crystal; symmetry; system; experiment; theory; remark; result
rhombohedral Ta3Mo3Sb2; R32, no. 155; -; -; PBEsol; -; bulk modulus 223 GPa
tetragonal PdIn3Zn4; P4/mmm, no. 123; -; -; N12; -; volume 18.5 Å³/atom
monoclinic KNaSb2O4; C2, no. 5; -; -; TASK; doubtful; hole mass (harmonic mean over directions) 1.772 m_e
orthorhombic ordered Ba2Sb0.5P0.5; Cmcm, no. 63; -; -; PBEsol; -; volume 37.4 Å³/atom
BaAuBSe3; C2/m; at 6 GPa; -; HSE06; -; lowest optical phonon at the zone centre (negative if imaginary) 23.83 cm⁻¹
Ti2V3CN4; P-6m2; -; -; MS-PBEl; -; energy of formation -0.92 eV/atom
orthorhombic B3N2P; Imm2, no. 44; under biaxial strain of +2.4% in the (100) plane; -; PBEsol; -; calculated band gap 0.25 eV
TaNiIr2; I-4m2; -; -; PBEsol; -; bulk modulus 308 GPa
triclinic SrB2SiS6; P1, no. 1; -; -; MACE-MPA-0 (machine-learned potential); -; "shear modulus (Hill average) 25.05 GPa; Young's modulus (Hill average) 64.17 GPa; Poisson's ratio (Hill average) 0.281; longitudinal speed of sound in a polycrystal 5.306 km/s; transverse speed of sound in a polycrystal 2.930 km/s; elastic Debye temperature 365.8 K"
tetragonal RbKCa2As2; P4mm, no. 99; -; -; PBEsol; -; energy of formation -0.84 eV/atom
Na2Al2Po3Te; Fmm2; -; -; r2SCAN; -; "highest zone-centre vibration of the computed cell 318.2 cm⁻¹; energy of mixing from NaAlPo2 and NaAlTe2 in the I4/mcm structure 2.250 meV/atom"
tetragonal MgZrN2; I4_1/amd, no. 141; (001) biaxial strain, ε∥ = -3%, ε⊥ = 0; -; revM11; -; calculated band gap 6.72 eV
SrSi; Pnma; -; SrSi (Cmcm): formation enthalpy -103.4 kJ/mol (powder, 298 K, Knudsen effusion mass spectrometry and weight loss); r²SCAN+rVV10; -; energy of formation -0.56 eV/atom
orthorhombic Sn2CN4; Aea2, no. 41; -1.2% [001] uniaxial strain; -; BLYP; -; volume 19.8 Å³/atom
trigonal Sn3S5Se; P31m, no. 157; -; -; rVV10; -; lowest optical phonon at the zone centre (negative if imaginary) 60.81 cm⁻¹
InAl3Ga3P4Sb3; Cm; -3% biaxial strain in the (001) plane; -; SevenNet-0+D3(BJ) (machine-learned potential); -; lowest optical phonon at the zone centre (negative if imaginary) 24.01 cm⁻¹
LaScNi2Sn2; P-3m1; -; -; r2SCAN; without LO-TO splitting; top optical phonon 228 cm-1
tetragonal CuAuZnGeTe4; I-4, no. 82; -; -; HSE06; doubtful; calculated smallest direct gap 0.434 eV
hexagonal BN; P6_3/mmc, no. 194; initially NiAs-type; BN (F-43m): volume 5.91 Å³/atom (diffraction); GFN1-xTB (tight binding); -; volume 5.6 Å³/atom
orthorhombic TaNbPt; Fmmm, no. 69; -; -; PBEsol; -; energy of formation -0.42 eV/atom
orthorhombic TaRh2; Cmmm, no. 65; under biaxial strain of -0.8% in the (001) plane; -; r2SCAN; -; volume 14.8 Å³/atom
monoclinic InSbS; P2_1/m, no. 11; -; -; HSE06; -; calculated band gap 1.39 eV
AgGaSe2; Amm2; -; AgGaSe2 (I-42d): formation enthalpy -239.4 kJ/mol (298 K, EMF); r2SCAN; -; energy of formation -0.28 eV/atom
Ba2SiGeO6; Fm-3m; -; -; rigid-ion Morse (force field); -; volume 11.7 Å³/atom
rhombohedral ordered In0.2Al0.8P; R3m, no. 160; under biaxial strain of -0.5% in the (0001) plane; -; r2SCAN; -; "lowest optical phonon at the zone centre (negative if imaginary) 54.42 cm⁻¹; mean lattice thermal conductivity at 300 K 39.35 W/(m K); lattice thermal conductivity across the c axis at 300 K 51.21 W/(m K); mean lattice thermal conductivity at 300 K with a single isotope of each element 39.40 W/(m K)"
tetragonal HfMnAu4; P4/mmm, no. 123; -; -; MACE-MPA-0 (machine-learned potential); -; "shear modulus (Hill average) 43.56 GPa; Young's modulus (Hill average) 119.2 GPa; elastic constant C11 164.3 GPa; elastic constant C12 142.3 GPa; elastic constant C13 121.5 GPa; elastic constant C33 280.7 GPa"
trigonal WTiS3Te; P3m1, no. 156; -; -; r²SCAN+D3(BJ); -; energy of formation -0.96 eV/atom
rhombohedral Ru2GeO; R3m, no. 160; -; -; PBEsol+DMFT; -; "largest lasting moment of a d shell in the paramagnet 0.225 μB; largest instantaneous moment of a d shell 1.563 μB; mass enhancement of the quasiparticles 1.259"
Na2AgNbO4; I-42m; -; -; HSE06; -; lowest optical phonon at the zone centre (negative if imaginary) 50.55 cm⁻¹
trigonal InGaTe; P3m1, no. 156; -2% [0001] uniaxial strain; -; PBEsol; -; volume 26.3 Å³/atom
tetragonal Ti4Cr4C3N; I4mm, no. 107; -; -; r²SCAN+rVV10; -; "density of states within about 0.4 eV of the Fermi level 0.382 states/eV per atom; energy of mixing from TiCrN and TiCrC in the P4/nmm structure -6.015 meV/atom"
trigonal CsLaSe2; P-3m1, no. 164; -; -; LDA; -; mean electron mass 0.55 m_e